AlOs2Ho2 (Immm) by r2SCAN (remark: 4f moments left out) -> net magnetic moment μ 0.0 Bohr magnetons per atom
D023 TlPd3 (001) by r2SCAN -> surface energy σ 1.4 J m-2
ZnGeBiAs (R3m) by r2SCAN+rVV10 -> atomic volume 27 Å3/atom
Mg3B2O6 (Pnnm), neutral V_B center by r2SCAN -> total magnetic moment change ΔM upon vacancy formation 1 μB
ordered Mg0.5Hg0.5Se0.5S0.5 (R3m) by r2SCAN+rVV10 -> net magnetic moment μ 0.0 Bohr magnetons per atom
Ag2KPS4 (I-42m) by DD-r2SCANH with spin-orbit coupling -> computed band gap Eg 2.7 eV; vs lab value: optical gap = 2.92 eV (at an unstated temperature, from a Tauc plot)
ordered CuTe0.75Se0.25 (011) (Pmn21) by r2SCAN -> surface energy σ 0.2 J m-2
Ag2ZnSiS4 (Pc) by r2SCANh -> net magnetic moment μ 0.0 Bohr magnetons per atom
MnGa2F6 (C2/c), (10-1) surface by r2SCAN (remark: perhaps lowered by a distortion) -> surface energy σ 0.5 J m-2
Ag2GeTe2Se (Imm2) by r2SCAN+rVV10 -> ΔEf -0.1 eV/atom
InZnAsTe (Pmn21), neutral V_Te center, tellurium chemical potential at its upper limit by r2SCAN+rVV10 -> defect formation energy 3.1 eV
V2Ba3O8 (R-3m) by r2SCAN -> ΔEf -3.1 eV/atom
GaNd3C3 (Pmma) by r2SCAN+D4 (remark: 4f moments left out) -> net magnetic moment μ 0.0 Bohr magnetons per atom
corundum-type Mg4Ta2O9 (P-3c1) by DD-RSH-CAM with spin-orbit coupling -> computed band gap Eg 7.6 eV
TiCu2S4 (013) (Imma) by r2SCAN -> surface energy σ 0.4 J m-2
Ge2Sb2S5 (P-3m1) by r2SCAN+D4 -> K0 25 GPa
ZnAg2SiSe3S (Cm) by HSE06 -> computed smallest direct band-gap energy Eg,dir 1.64 eV
Ga8PdGe3Br32 (C2/m) by HSE06 -> computed band gap Eg 2.0 eV
NaSi2N3 (Cmc21), (110) surface by r2SCAN -> valence band maximum below the vacuum level 4.5 eV
PrAg2Al3 (P6/mmm), (10-10) surface by r2SCAN -> surface energy σ 1.1 J m-2
TlTiSbO6 (P312) by r2SCAN -> G-modulus 58 GPa, E 153 GPa
SnCoF6 (01-12) (R-3) by HSE06, as a correction to r2SCAN+rVV10 -> ionization energy (HSE06) 9.00 eV, electron affinity χ of the lowest-energy surface calculated with HSE06 4.92 eV
Y4SeS3 (P63/mmc) by HSE06 -> computed band gap Eg 0.0 eV
pseudowollastonite (CaSiO3) (C2/c) by DD-r2SCANH -> DD-r2SCANH minimum direct gap minus fundamental gap 0.00 eV